According to Stillinger-Weber (force field), Hg2Te3Zn (space group Imm2) (-2.25% uniaxial deformation along [100]) has a V/N of 31.6 Å^3/atom.
According to GGA-PBEsol, Co2NiSi6 (space group P-3m1) (-2.4% (0001) biaxial strain) has a V/N of 12.2 Å^3/atom.
According to Stillinger-Weber (force field), Zn3SeTe2 (space group I-4m2) (Imm2 order) has a V/N of 26.5 Å^3/atom.
According to GGA-PBE, In3Cu5O4 (space group C2) (+0.75% biaxial strain in the (100) plane) has a V/N of 17.8 Å^3/atom.
According to revPBE+D3, ordered Sn0.5Ge0.5O2 (space group I4_1md) has a V/N of 11.4 Å^3/atom.
At the SevenNet-l3i5 (machine-learned potential) level, cubic barium metastannate shows a V/N of 14.7 Å^3/atom. In the lab, it shows a volume of 13.87 Å³/atom (diffraction).
According to r2SCAN+D3(BJ), ordered PtSe1.75Te0.25 (space group Cm) (-1.6% (001) biaxial strain) has a V/N of 20.9 Å^3/atom.
According to GGA-PBE, Al4AsPSb2 (space group Pm) (pressurized to 4.5 GPa) has a V/N of 24.2 Å^3/atom.
At the GGA-PBE level, Al3B5V3 (space group P6_3/mmc) shows a V/N of 11.3 Å^3/atom.
According to r²SCAN, N5NbTi4 (space group R-3m) has a V/N of 9.7 Å^3/atom.
At the GGA-PBEsol level, HfO4V (space group P-42_1m) (-2% (001) biaxial strain) shows a V/N of 10.8 Å^3/atom.
According to GGA-PBEsol, AlAs3Ga2 (space group Imm2) (-1.6% uniaxial deformation along [010]) has a V/N of 22.8 Å^3/atom.